First-principles data

As measured, ZnMgO2 (alloy, P63mc) has a band gap of 4.5 eV (film). According to r²SCAN+rVV10, ZnMgO2 in P3m1, no. 156 has a computed smallest direct gap of 2.047 eV.

At the revPBE level, ZrMgO3 in Cm, no. 8 (under biaxial strain of -3.6% in the (001) plane) shows a computed smallest direct gap of 2.901 eV.

At the SCAN level, TiZrPb2O6 in P4/mmm, no. 123 shows a computed smallest direct gap of 2.062 eV.

At the HSE06@PBE level, WTeMo2O12 in Cm, no. 8 (-1.5% biaxial (001) strain at constant perpendicular cell length) shows a computed smallest direct gap of 2.764 eV.

According to DFT (PBEsol), Ge2HfZrO6 in P4/mmm, no. 123 has a computed smallest direct gap of 1.434 eV.

According to HSE06@PBE, NbTaO5 in Cmcm, no. 63 (under an applied pressure of 2 GPa) has a computed smallest direct gap of 3.250 eV.

At the PW91 level, Li2NaF3 in Immm, no. 71 (under an applied pressure of 1.5 GPa) shows a computed smallest direct gap of 7.816 eV.

According to PBE0@PBE, TaK2SbO6 in P4/mmm, no. 123 has a computed smallest direct gap of 3.819 eV.

In the lab, BiSbSe2Te (alloy, R-3m) shows a band gap of 0.16 eV (300 K, onset of infrared transmittance). At the GW (G₀W₀@PBE) level, BiSbSe2Te in R3m, no. 160 (remark: doubtful: the gap is so narrow that the bands may be crossed or inverted) shows a computed smallest direct gap of 0.107 eV.

At the DFT (PBEsol) level, Li2NbVF6 in R3 (+1.12% shear strain between [0001] and [11-20]) (remark: doubtful) shows a computed smallest direct gap of 0.518 eV.

According to DFT (PBE), Sb2AsPO8 in C2, no. 5 has a computed smallest direct gap of 3.558 eV.

According to PW91, Ga2PSb in P-4m2, no. 115 (under biaxial strain of -2.4% in the (001) plane) (remark: doubtful: the gap is so narrow that the bands may be crossed or inverted) has a computed smallest direct gap of 0.022 eV.

According to WC, SnSiO4 in C2221 has a computed smallest direct gap of 3.046 eV.

At the PBE+D3(BJ) level, a sheet of GaTe shows a computed smallest direct gap of 1.880 eV.

According to MS2, GaAlSb2 in P3m1 has a computed smallest direct gap of 0.494 eV.

In the lab, Cs2SnCl6 (Fm-3m) at ambient pressure shows an optical gap of 4.89 eV (powder, diffuse reflectance). According to HSE06 hybrid DFT, Cs2SnCl6 in Fm-3m (at 1 GPa) has a computed smallest direct gap of 3.868 eV.

According to DFT (PBEsol), TlInClBr in P4mm (+2% uniaxial strain along [001], other dimensions held) has a computed smallest direct gap of 1.744 eV.

At the HSE03 level, Mg2SSe in P-4m2, no. 115 shows a computed smallest direct gap of 3.633 eV.

At the WC level, AlInScN3 in P3m1, no. 156 (under biaxial strain of -1% in the (0001) plane) shows a computed smallest direct gap of 2.103 eV.

At the SCAN level, Al3Ga4As7 in R3m shows a computed smallest direct gap of 0.834 eV.

At the HSE06@PBE level, ZrSiO4 in I4_1/amd, no. 141 (under biaxial strain of -1.5% in the (100) plane) shows a computed smallest direct gap of 7.137 eV.

At the r²SCAN+rVV10 level, GaInLu3N5 in R3m, no. 160 (lattice parameters set to Sc3InGaN5 values) shows a computed smallest direct gap of 1.654 eV.

According to HSE06@PBE, wurtzite SiGe in P6_3mc, no. 186 (+2% strain along [1-100], no Poisson relaxation) has a computed smallest direct gap of 0.728 eV.

At the r2SCAN meta-GGA level, Au7NaO4 in C2/m, no. 12 shows a computed smallest direct gap of 0.916 eV.

At the PBE+D3(BJ) level, Mo4S6SeTe in Pm (at 8 GPa) (remark: doubtful: the gap is so narrow that the bands may be crossed or inverted) shows a computed smallest direct gap of 0.994 eV.

According to WC, Mg6ZnS7 in R-3m has a computed smallest direct gap of 2.269 eV.

According to HSE06@PBE, Ag2Na4SbAs in Amm2, no. 38 has a computed smallest direct gap of 1.141 eV.

At the r2SCAN meta-GGA level, K4NaCl5 in I4/m (at 8 GPa) shows a computed smallest direct gap of 6.668 eV.

At the DFT-LDA level, iridarsenite (IrAs2) in P2_1/c, no. 14 shows a computed smallest direct gap of 0.989 eV.

As measured, CdTe (F-43m) has a band gap of 1.5 eV (zinc blende). According to GW (G₀W₀@PBE), zinc blende CdTe has a computed smallest direct gap of 1.256 eV.

According to DFT-LDA, Mo4Se5S3 in Cm (+0.5% uniaxial strain along [010]) has a computed smallest direct gap of 1.415 eV.

As measured, GaN (zincblende, F-43m) at ambient pressure has a band gap of 3.3 eV (0 K). At the GW (G₀W₀@LDA) level, zinc blende GaN in F-43m, no. 216 (under an applied pressure of 3 GPa) shows a computed smallest direct gap of 2.893 eV.